Calculated properties

Q: What does MACE-MPA-0 (machine-learned potential) give for EuGe2-type calcium disilicide (remark: without LO-TO splitting)?
A: The top optical phonon is 388 cm⁻¹.
Experiment gives CaSi2 (layered Zintl phase, R-3m) a highest zone-centre phonon of 415 cm⁻¹ (powder, Raman spectroscopy).

Task: estimate the PBE+D3(BJ) result for WSTe [No. 164] (-2.25% biaxial (0001) strain at constant perpendicular cell length) (remark: without LO-TO splitting).
Answer: top optical phonon 413 cm⁻¹